MS2 predicts that fluorite-type barium fluoride (+3% axial strain in the [110] direction) (remark: doubtful) has a hole effective mass (harmonic mean over directions) of 4.177 m₀.
GFN1-xTB (tight binding) predicts that ordered InP0.75Sb0.25 (I-42m) has a lowest q = 0 optical phonon frequency ν_opt (minus sign if imaginary) of 26.35 cm-1.
r2SCAN predicts that cubic magnesium silicide (-1.2% axial strain in the [111] direction) has a strain energy Es of 1.157 meV per atom and a uniaxial stress (+ tensile, − compressive) of -1.476 GPa.
When C (diamond II, Fd-3m) is measured, the electron mobility is 1800 cm²/(V s). When C (graphite, P63/mmc) is measured, the electron mobility is 20000 cm²/(V s) (in the basal plane), the electron mobility is 100 cm²/(V s) (along c, 300 K), the hole mobility is 15000 cm²/(V s) (in the basal plane, 298 K) and the hole mobility is 90 cm²/(V s) (along c, 300 K). When C (phase not stated) is measured, the hole mobility is 1600 cm²/(V s) (300 K). PBEsol on HSE06 bands with spin–orbit coupling predicts that lonsdaleite (carbon) (P63/mmc) has an electron mobility averaged over all directions at 300 K of 21070 cm² V⁻¹ s⁻¹, a basal-plane electron mobility at 300 K of 15790 cm² V⁻¹ s⁻¹, an electron mobility along the c axis at 300 K of 31620 cm² V⁻¹ s⁻¹, a μp at 300 K (isotropic average) of 6879 cm² V⁻¹ s⁻¹, an in-plane (ab) hole mobility at 300 K of 6856 cm² V⁻¹ s⁻¹ and a μh along c at 300 K of 6925 cm² V⁻¹ s⁻¹.
PBEsol gives CuRu3 (P-6m2) a lowest q = 0 optical phonon frequency ν_opt (minus sign if imaginary) of 105.8 cm-1, a phonon resistivity ρph perpendicular to c at T = 300 K of 8.503 μΩ·cm, a ρc (phonon-limited, 300 K) of 13.37 μΩ·cm, an electron-phonon coupling constant λ of 0.359 and a mean free path le of conduction electrons at 300 K of 7.405 nm.
Experiment gives CuZn (Pm-3m) a volume of 12.77 Å³/atom (diffraction). MACE-MPA-0 (machine-learned potential) predicts that β′-CuZn has a V/N of 13 Å³/atom.
Experimentally, AlP (F-43m) has a smallest direct gap of 3.6 eV (298 K, at zone centre). GW (G0W0@LDA) gives zinc-blende aluminum phosphide a theoretical minimum vertical band gap of 3.981 eV.
PBEsol predicts that AlCuNi (Imm2) has a unit cell dimension a of 2.714 Å, a cell length b of 3.261 Å, a c lattice constant of 7.949 Å, a ρ_calc of 7.044 g/cm³ and a ⟨dNN⟩ of 2.481 Å.
GW (G0W0@PBEsol) gives ordered AlAs0.25P0.75 (P-43m) a theoretical bandgap of 1.9 eV.
r2SCAN predicts that Ag (silver) ((001) in-plane biaxial strain of -0.75%) has a ρλ along the c-axis of 8.425 10⁻¹⁶ Ω m².
PET-MAD-S 1.6 (machine-learned potential) gives P2Sr2Zn (I4/mmm) (remark: without LO-TO splitting) a top zone-centre optical mode of 416 cm-1.
PBE predicts that NiTe (nickel(II) telluride) (P63/mmc) (in the PdTe lattice) (remark: without LO-TO splitting) has a top zone-centre optical mode of 104 cm-1.